DFT results

Q: What does DFT-PBEsol give for Y3Ir2Ga2Sb2 (space group C2/m) (uniaxial strain ∥ [001]: +1.5%)?
A: The a-axis lattice constant is 10.62 Å, the cell length b is 4.450 Å, the cell parameter along the c axis is 9.044 Å, the density ρ is 9.312 g/cc, the average nearest-neighbor distance ⟨dNN⟩ is 2.690 Å and the distance from gallium to the closest atom in its first coordination shell is 2.524 Å.

Task: estimate the DFT-PBEsol result for Co6Pd (space group C2/m) (+1.2% equibiaxial strain in (001)).
Answer: a-axis lattice constant 8.005 Å, cell length b 3.576 Å, cell parameter along the c axis 5.516 Å, density ρ 9.760 g/cc, average nearest-neighbor distance ⟨dNN⟩ 2.412 Å and distance from palladium to the closest atom in its first coordination shell 2.531 Å

Task: estimate the DFT-PBEsol result for O2-lithium cobaltate.
Answer: a-axis lattice constant 2.801 Å, cell parameter along the c axis 9.381 Å, density ρ 5.098 g/cc, average nearest-neighbor distance ⟨dNN⟩ 1.942 Å, distance from cobalt to the closest atom in its first coordination shell 1.906 Å and distance from cobalt to the furthest atom in its first coordination sphere 1.908 Å
As measured, LiCoO2 (P63mc) has a = 2.806, c = 9.52 Å (O2). As measured, LiCoO2 (R-3m) has a density of 5.1 g/cm³.

Q: What does rev-vdW-DF2 give for GeSb2SeTe3 (space group Cm) (-3% equibiaxial strain in (010))?
A: The a-axis lattice constant is 26.46 Å, the cell length b is 4.297 Å, the cell parameter along the c axis is 7.077 Å, the density ρ is 6.441 g/cc, the average nearest-neighbor distance ⟨dNN⟩ is 2.874 Å and the distance from tellurium to the closest atom in its first coordination shell is 2.806 Å.

Q: What does DFT-PBEsol give for Pd2GeSi (space group Pmn2_1)?
A: The a-axis lattice constant is 3.475 Å, the cell length b is 5.688 Å, the cell parameter along the c axis is 6.155 Å, the density ρ is 8.559 g/cc, the average nearest-neighbor distance ⟨dNN⟩ is 2.462 Å and the distance from silicon to the closest atom in its first coordination shell is 2.425 Å.

Q: What does PBE+U give for Ba3VRh2O9 (space group P6_3/mmc)?
A: The a-axis lattice constant is 5.713 Å and the cell parameter along the c axis is 14.25 Å.

Q: What does DFT-r2SCAN give for NbMoPt6 (space group P-6m2) (uniaxial strain ∥ [0001]: +1%)?
A: The a-axis lattice constant is 5.532 Å, the cell parameter along the c axis is 4.695 Å, the density ρ is 18.14 g/cc, the average nearest-neighbor distance ⟨dNN⟩ is 2.726 Å, the distance from platinum to the closest atom in its first coordination shell is 2.694 Å and the distance from platinum to the furthest atom in its first coordination sphere is 2.856 Å.

Task: estimate the PBE+D3(BJ) result for AgAlOSe (space group Pmm2).
Answer: a-axis lattice constant 2.906 Å, cell length b 5.195 Å, cell parameter along the c axis 6.313 Å, density ρ 4.004 g/cc and average nearest-neighbor distance ⟨dNN⟩ 2.168 Å

Task: estimate the DFT-PBEsol result for TiCr3O6 (space group R3) (uniaxial strain ∥ [1-100]: +1%).
Answer: a-axis lattice constant 4.919 Å, cell parameter along the c axis 13.76 Å, density ρ 5.213 g/cc, average nearest-neighbor distance ⟨dNN⟩ 1.949 Å, distance from chromium to the closest atom in its first coordination shell 1.946 Å and distance from chromium to the furthest atom in its first coordination sphere 2.016 Å

Q: What does DFT-PBEsol give for Hf2ZrMoN4 (space group P3m1) (uniaxial strain ∥ [11-20]: +1.6%)?
A: The a-axis lattice constant is 3.049 Å, the cell parameter along the c axis is 11.30 Å, the density ρ is 10.86 g/cc, the average nearest-neighbor distance ⟨dNN⟩ is 2.235 Å, the distance from nitrogen to the closest atom in its first coordination shell is 2.204 Å and the distance from nitrogen to the furthest atom in its first coordination sphere is 2.341 Å.

Q: What does DFT-PBE give for wurtzite ZnS (space group P63mc) (+1% biaxial strain in the (0001) plane)?
A: The a-axis lattice constant is 3.885 Å, the cell parameter along the c axis is 6.272 Å, the density ρ is 3.948 g/cc, the average nearest-neighbor distance ⟨dNN⟩ is 2.366 Å, the distance from sulfur to the closest atom in its first coordination shell is 2.366 Å and the distance from sulfur to the furthest atom in its first coordination sphere is 2.371 Å.
When unstrained ZnS (wurtzite 2H, P63mc) is measured, the density is 4.09 g/cm³ (X-ray density). When unstrained ZnS (wurtzite, P63mc) is measured, a = 3.82, c = 6.238 Å.

Q: What does DFT-r2SCAN give for In3Te2S (space group P-3m1) (+1.5% equibiaxial strain in (0001))?
A: The a-axis lattice constant is 4.349 Å, the cell parameter along the c axis is 10.23 Å, the density ρ is 6.259 g/cc, the average nearest-neighbor distance ⟨dNN⟩ is 2.982 Å, the distance from sulfur to the closest atom in its first coordination shell is 2.901 Å and the distance from sulfur to the furthest atom in its first coordination sphere is 2.901 Å.

Q: What does DFT-PBEsol give for ScGaO3 (space group C2/m) (uniaxial strain ∥ [100]: -2%)?
A: The a-axis lattice constant is 12.54 Å, the cell length b is 3.181 Å, the cell parameter along the c axis is 5.978 Å, the density ρ is 4.636 g/cc, the average nearest-neighbor distance ⟨dNN⟩ is 1.888 Å and the distance from oxygen to the closest atom in its first coordination shell is 1.836 Å.

Q: What does DFT-PBEsol give for In3Cu5O4 (space group Cm) (-3% biaxial strain in the (010) plane)?
A: The a-axis lattice constant is 5.731 Å, the cell length b is 6.439 Å, the cell parameter along the c axis is 9.933 Å, the density ρ is 6.580 g/cc, the average nearest-neighbor distance ⟨dNN⟩ is 1.912 Å and the distance from oxygen to the closest atom in its first coordination shell is 1.776 Å.

Q: What does DFT-r2SCAN give for W3Mo5N8 (space group P-3m1) (at 12 GPa)?
A: The a-axis lattice constant is 2.820 Å, the cell parameter along the c axis is 22.77 Å, the density ρ is 12.11 g/cc, the average nearest-neighbor distance ⟨dNN⟩ is 2.139 Å, the distance from molybdenum to the closest atom in its first coordination shell is 2.126 Å and the distance from molybdenum to the furthest atom in its first coordination sphere is 2.225 Å.

Task: estimate the PBE+U result for FeB2O4F (space group P1).
Answer: a-axis lattice constant 6.181 Å, cell length b 6.181 Å and cell parameter along the c axis 6.308 Å

Q: What does DFT-r2SCAN give for Li2MnN2 (space group P-3m1) (+1.5% uniaxial strain along [1-100])?
A: The a-axis lattice constant is 3.032 Å, the cell parameter along the c axis is 5.274 Å, the density ρ is 3.863 g/cc, the average nearest-neighbor distance ⟨dNN⟩ is 1.948 Å, the distance from lithium to the closest atom in its first coordination shell is 1.925 Å and the distance from lithium to the furthest atom in its first coordination sphere is 1.936 Å.

Q: What does DFT-PBEsol give for WC-type tantalum mononitride (+1% equibiaxial strain in (0001))?
A: The a-axis lattice constant is 2.953 Å, the cell parameter along the c axis is 2.860 Å, the density ρ is 14.98 g/cc, the average nearest-neighbor distance ⟨dNN⟩ is 2.225 Å, the distance from nitrogen to the closest atom in its first coordination shell is 2.225 Å and the distance from nitrogen to the furthest atom in its first coordination sphere is 2.225 Å.
Experiment gives unstrained TaN (P-6m2) a = 2.934, c = 2.883 Å (powder XRD refinement). Experiment gives unstrained TaN (ε, hexagonal, P-62m) a density of 13800 kg/m³.

Q: What does PBE+D3(BJ) give for AlB5P6 (space group P-62m) (at 2 GPa)?
A: The a-axis lattice constant is 5.743 Å, the cell parameter along the c axis is 6.495 Å, the density ρ is 2.388 g/cc, the average nearest-neighbor distance ⟨dNN⟩ is 1.887 Å, the distance from aluminum to the closest atom in its first coordination shell is 2.166 Å and the distance from aluminum to the furthest atom in its first coordination sphere is 2.166 Å.

Q: What does PBE+D3(BJ) give for Sn4S7Se (space group P3m1)?
A: The a-axis lattice constant is 3.689 Å, the cell parameter along the c axis is 23.30 Å, the density ρ is 4.707 g/cc and the average nearest-neighbor distance ⟨dNN⟩ is 2.597 Å.

Task: estimate the DFT-PBEsol result for Ge5Si3 (space group P3m1).
Answer: a-axis lattice constant 3.933 Å, cell parameter along the c axis 12.91 Å, density ρ 4.295 g/cc, average nearest-neighbor distance ⟨dNN⟩ 2.400 Å, distance from germanium to the closest atom in its first coordination shell 2.389 Å and distance from germanium to the furthest atom in its first coordination sphere 2.468 Å

Task: estimate the DFT-PBEsol result for dhcp elemental silver (+1.2% equibiaxial strain in (0001)).
Answer: a-axis lattice constant 2.906 Å, cell parameter along the c axis 9.243 Å, density ρ 10.60 g/cc, average nearest-neighbor distance ⟨dNN⟩ 2.856 Å, distance from silver to the closest atom in its first coordination shell 2.856 Å and distance from silver to the furthest atom in its first coordination sphere 2.906 Å
Measurements on unstrained Ag (Fm-3m) find a density of 10.5 g/cm³ (pure). Measurements on unstrained Ag (P63/mmc) find a = 2.886, c = 10 Å (diffraction).

Q: What does DFT-PBEsol give for ZrTiGe2 (space group Pmmn) (at 3 GPa)?
A: The a-axis lattice constant is 3.760 Å, the cell length b is 7.434 Å, the cell parameter along the c axis is 4.802 Å, the density ρ is 7.037 g/cc, the average nearest-neighbor distance ⟨dNN⟩ is 2.631 Å and the distance from germanium to the closest atom in its first coordination shell is 2.600 Å.

Task: estimate the DFT-PBE result for Cd4SbB3O10 (space group Cm) (-2% equibiaxial strain in (010)).
Answer: a-axis lattice constant 7.873 Å, cell length b 16.48 Å, cell parameter along the c axis 3.502 Å, density ρ 5.675 g/cc, average nearest-neighbor distance ⟨dNN⟩ 1.650 Å and distance from oxygen to the closest atom in its first coordination shell 1.379 Å